Lattice constant a: theory against experiment

### Ba2Cu2ZnO2Se2 (I4/mmm)
| source | value | notes |
|---|---|---|
| r²SCAN | 4.147 Å | calculated |
| measured | 4.209 Å | 295 K, powder X-ray diffraction |

### pyrochlore Lu2Ir2O7
| source | value | notes |
|---|---|---|
| r²SCAN | 10.06 Å | calculated |
| measured | 10.094 Å | pyrochlore, 1.5 K, neutron powder diffraction |

### TaSe2 (P-6m2)
| source | value | notes |
|---|---|---|
| r2SCAN+D3(BJ) | 3.449 Å | calculated |
| measured | 3.43 Å | 4H(a) |

### CO (P213)
| source | value | notes |
|---|---|---|
| rVV10 | 5.427 Å | calculated |
| measured | 5.64 Å | cubic |